Computed values

Sr2NF [Fd-3m, #227] by HSEsol => computed energy gap 2.49 eV
TlB6 [Pm-3m, #221] by r2SCAN meta-GGA => computed energy gap 0.00 eV
YbBrF [P4/nmm, #129] by HSE06 hybrid DFT => computed energy gap 3.03 eV
Cu3ScS3 [P21/m] by HSE06 hybrid DFT => computed energy gap 0.76 eV; vs experiment: Cu3ScS3 (trigonal, P-3): band gap 1.86 eV (thermal gap from conductivity)
ZrNCl [R-3m, #166] by HSE06 hybrid DFT => computed energy gap 2.84 eV; vs experiment: band gap 2.5 eV
Ti5V2Re [I4/mmm, #139] by r2SCAN meta-GGA => computed energy gap 0.00 eV
Nb6O13 [C2/m, #12] by r2SCAN meta-GGA => computed energy gap 0.00 eV
SrCd2I6 [P-3m1, #164] by HSE06 hybrid DFT => computed energy gap 3.27 eV